HSE06+D3 gives monoclinic calcium lead mercury chloride CaPbHg<sub>3</sub>Cl<sub>12</sub> (space group C2) a formation energy of -1.10 eV per atom.
r²SCAN+rVV10 predicts that rhombohedral rubidium lutetium selenide RbLuSe<sub>2</sub> (space group R-3m) has a volume of 28.9 Å³ per atom. As measured, it has a volume of 29.06 Å³/atom (153 K, diffraction).
GGA-PBE predicts that the hexagonal barium gold silicide BaAuSi(11-20) surface (space group P-6m2) has a work function of 3.09 eV.
r²SCAN predicts that Al2O3: the α-Al2O3(0001) surface with 2 Al and 2 F added, and 1 O removed, structure eb58ce has an energy from the start of -0.26 eV.
r²SCAN gives tetragonal zinc tungsten oxide ZnWO<sub>4</sub> (space group I-4) a hole mass in the heaviest direction of 32.5 mₑ, a holes' distance to the next band at their edge of 0.09 eV, an electrons' least distance to the next band, among the states near their edge of 0.19 eV and a holes' least distance to the next band, among the states near their edge of 0.00 eV.
GGA-PBE gives the orthorhombic lanthanum iridium boride LaIr<sub>2</sub>B<sub>2</sub>(111) surface (space group Fddd) a surface energy of 1.34 J/m².
DD-r²SCANH gives Ca3(BO3)2 (space group R-3c) a theoretical band gap of 8.60 eV.
VASP (HSE06) predicts that a silicon (111) surface strained by −2% with iodine on two thirds of its sites and CH<sub>3</sub> on the rest has an ionisation potential of 5.00 eV and an electron affinity of 4.05 eV.
Our DFT code (r²SCAN) gives the neutral OV center in 3C-SiC with Sn at the cap site under (+1.6, +1.2, −1.2)% strain a zero-phonon line of 1.268 eV and a Huang-Rhys factor S of 1.51.
VASP (PBEsol with hybrid band edges) gives GaAs grown at 1000 °C (anion share 0.3) with Be at a doping level of 10^17 cm⁻³ a log10 of the holes per cm³ of 17.01, an acceptor level of 0.0202 eV and a supersaturation of -1.44 eV.
a learned potential, on slabs that it relaxed and DFT didn't gives tetragonal Ge1 Hf1 Te1 (space group P4/nmm) (face: (0 0 1)) a mean surface energy of the equilibrium shape, from slabs that a learned potential relaxed and DFT didn't of 0.72 J/m², a share of the equilibrium shape on its main form of face, from slabs that a learned potential relaxed and DFT didn't of 59 %, a flatness of the equilibrium shape, from slabs that a learned potential relaxed and DFT didn't of 3.16, an elongation of the equilibrium shape, from slabs that a learned potential relaxed and DFT didn't of 1, a sphericity of the equilibrium shape, from slabs that a learned potential relaxed and DFT didn't of 0.74 and a share of the equilibrium shape on {001}, from slabs that a learned potential relaxed and DFT didn't of 59 %.
r²SCAN gives tetragonal Al1 Li1 N4 Si2 (space group I-42m) a density of 3.18 g/cm³ and a cohesive energy of 5.52 eV/atom.